First-principles data

GGA-PBE run on trigonal MgGeN2 in P3m1, no. 156 finished: Voigt–Reuss–Hill shear modulus = 70.15 GPa, VRH-averaged elastic modulus E = 177.9 GPa, C11 = 234.3 GPa, C12 = 88.34 GPa, C13 = 59.20 GPa, C33 = 268.1 GPa
GGA-PBE run on monoclinic CoGe in C2/m, +3% biaxial strain in the (001) plane finished: V/N = 14 Å^3/atom
GGA-PBE run on rhombohedral ZrHfO4 in R-3m, no. 166 finished: V/N = 11 Å^3/atom
r²SCAN run on rhombohedral ZnGeTi2O6 in R3, no. 146, biaxially strained by -1% in the (0001) plane finished: V/N = 11 Å^3/atom
PET-OMat-S (machine-learned potential) run on VSnS4 in Cmmm finished: formation energy = -0.4 eV/atom
GGA-PBEsol run on tetragonal ErCoAuB2 in I-4m2, no. 119 finished: formation energy = -0.3 eV/atom
r²SCAN run on tetragonal Na2PtH4 in I4/mmm, no. 139 finished: electron effective mass = 0.55 m_0
GGA-PBE run on orthorhombic Fe6CdGe6 in Cmcm, no. 63 finished: V/N = 14 Å^3/atom
PET-OMat-S (machine-learned potential) run on D022 TiAl3 in I4/mmm, no. 139, uniaxial strain ∥ [110]: -2.4%, transverse dimensions constant finished: lowest ω_opt(Γ) (< 0 if imaginary) = 205.3 1/cm
GGA-PBEsol run on C14 ZrMn2 in P63/mmc, no spin finished: length of lattice vector a = 4.854 Å, unit-cell parameter c = 8.071 Å, density = 8.110 g/cc, average nearest-neighbor distance = 2.552 Å [experimental value: ZrMn2 (P63/mmc): a = 5.039, c = 8.25 Å (powder, X-ray diffraction)]
AM05 run on monoclinic WMo4As3P2 in Cm, no. 8, biaxially strained by +2% in the (010) plane finished: calculated energy gap = 0.0 eV
r²SCAN run on Na2LiS3 in Amm2, -2% biaxial strain in the (001) plane finished: calculated direct band gap = 1.981 eV